| Crystal | Space group | System | Theory | Remark | Result | observed |
|---|---|---|---|---|---|---|
| Sr2CaInN | P4/mmm | - | r2SCAN | - | resistivity ρ at 300 K 74 micro-ohm cm | - |
| Fe₃CrZr₂ | R3̄m, rhombohedral | - | r2SCAN | not the ground state; doubtful | density 7.319 g/cm³; average distance from each atom to its closest neighbor 2.668 Å; unit-cell edge length a 5.043 Å; lattice parameter c 12.42 Å; mean separation ⟨d⟩ between iron and its 12 closest neighbors 2.744 Å | - |
| Ba₂SeH₂ | I4/mmm, tetragonal | (100) plane strained biaxially by +1% | HSE06 | - | lowest q = 0 optical phonon frequency ν_opt (minus sign if imaginary) 68.85 1/cm | - |
| Y₂CdO₄ | Cmcm, orthorhombic | - | r2SCAN | - | lowest q = 0 optical phonon frequency ν_opt (minus sign if imaginary) -46.31 1/cm; average high-frequency dielectric constant 4.317; n_avg (long-wavelength limit, mean over directions) 2.078 | - |
| 2H-TaSe2 | P63/mmc | +0.8% uniaxial strain along [1-100] | r2SCAN+D3(BJ) | - | density of states N(E) averaged over approximately EF ± 0.2 eV 0.784 states/eV per atom; total energy per atom referenced to zero strain 0.644 meV atom⁻¹; applied uniaxial stress (σ > 0 for tension) 1.173 GPa | - |
| IrNb | P4/mmm, tetragonal | ε_[100] = -1%, uniaxial | HSE06 | - | cell volume per atom 16 Å³/atom | unstrained IrNb (P4/mmm): volume 15.66 Å³/atom (diffraction) |
| MgHgZn2S4 | R3m | -1.2% biaxial strain in the (0001) plane | r2SCAN+D4 | - | calculated minimum vertical band gap 1.359 eV | - |
| GaYMgO₄ | Imma, orthorhombic | - | HSE06 | - | calculated minimum vertical band gap 4.339 eV | - |
| Ga₂MgO₄ | Cmcm, orthorhombic | - | r2SCAN+rVV10 | - | cell volume per atom 9 Å³/atom | - |
| SnCuScMg | F4̄3m, cubic | - | HSE06 | without LO-TO splitting | ω_max(Γ) 222 1/cm | - |
| rocksalt MgS | - | - | WC | - | cell volume per atom 17 Å³/atom | volume 17.61 Å³/atom (diffraction) |
| AuCu3O2 | P2 | - | LDA+U | - | electron band mass 0.74 m0 | - |
| MgCaSi₂N₄ | I4̄, tetragonal | - | HSE06 | - | calculated band gap 5.1 eV | - |
| CdZnSSe | Cm, monoclinic | (001) plane strained biaxially by -0.5% | r2SCAN | - | calculated minimum vertical band gap 1.580 eV | Cd0.5Zn0.5S0.5Se0.5 (wurtzite, P63mc): band gap 2.45 eV (film, 300 K, optical transmission) |
| Ni₄V₃Nb | I4mm, tetragonal | - | RPA@r2SCAN | - | mixing energy relative to NbNi and VNi in the P4/nmm structure 26.18 meV atom⁻¹ | - |
| MoZrS₂Te₂ | P3m1, trigonal | - | rev-vdW-DF2 | without LO-TO splitting | ω_max(Γ) 367 1/cm | - |
| PtV | P4/mmm, tetragonal | (001) plane strained biaxially by +1% | HSE06 | - | calculated band gap 0.0 eV | - |
| Ba₂AsCl | P4/mmm, tetragonal | - | r2SCAN0 | - | cell volume per atom 36 Å³/atom | - |
| LaRbSe₂ | R3̄m, rhombohedral | - | PBE0@PBE | - | calculated band gap 3.7 eV | - |
| MgBaAsBr | P4/nmm, tetragonal | (110) plane strained biaxially by +2% | DD-r2SCANH+SOC | - | calculated band gap 2.4 eV | - |
| TiHfN₂S | I4mm, tetragonal | - | PBEsol+DMFT | - | highest long-lived on-site d-electron moment in the paramagnetic (PM) phase 0.000 μB; maximum equal-time d-shell moment 1.329 μB | - |
| Au4Al2Sn3BiSb2 | I-42m | on the lattice of Au4In2Sn3BiSb2 | PBEsol | - | density of states N(E) averaged over approximately EF ± 0.4 eV 0.421 states/eV per atom | - |
| RuMoSi | I4mm, tetragonal | - | RPA@r2SCAN | - | formation energy per atom -0.3 eV atom⁻¹ | - |
| B3N2As | C222 | - | PBEsol | - | lowest q = 0 optical phonon frequency ν_opt (minus sign if imaginary) 243.5 1/cm; lattice thermal conductivity at 300 K, averaged over x, y and z 33.09 W/(m K); lattice thermal conductivity (κxx + κyy + κzz)/3 at 300 K with one isotope per element 33.54 W/(m K) | - |
| β-NbNO | - | (010) plane strained biaxially by +1.5% | r2SCAN | - | cell volume per atom 11 Å³/atom | unstrained NbNO (P21/c): volume 10.65 Å³/atom (diffraction) |
| La₄N₃ | Pm3̄m, cubic | - | r2SCAN | - | density 6.766 g/cm³; average distance from each atom to its closest neighbor 2.637 Å; unit-cell edge length a 5.274 Å; La-site bond distance averaged over the first neighbor shell 2.637 Å | - |
| AgH4MoNS4 | I-4 | - | r2SCAN+D3(BJ) | - | cell volume per atom 16 Å³/atom | - |
| P₂S₃ | Pnma, orthorhombic | - | PET-OMat-S+D3(BJ) (machine-learned potential) | - | G_VRH 11.61 GPa; isotropic Young's modulus in the Voigt–Reuss–Hill (VRH) scheme 29.75 GPa; Voigt-Reuss-Hill Poisson ratio ν_VRH 0.282 | - |
| IrTiSr | P4/nmm, tetragonal | - | PBEsol+DMFT | - | highest long-lived on-site d-electron moment in the paramagnetic (PM) phase 0.182 μB; maximum equal-time d-shell moment 1.597 μB; quasiparticle mass enhancement 1.107 | - |
| NaKH₄N₂ | Pm, monoclinic | - | r2SCAN | - | mean separation ⟨d⟩ between potassium and its 11 closest neighbors 2.814 Å; mean separation ⟨d⟩ between sodium and its 11 closest neighbors 2.813 Å | - |
| Rb2SBr4I2 | C2/m | - | PBEsol | without LO-TO splitting | ω_max(Γ) 293 1/cm | - |
| RuW₂Ta₃ | P4/mmm, tetragonal | - | SevenNet-0 (machine-learned potential) | without LO-TO splitting | ω_max(Γ) 140 1/cm | - |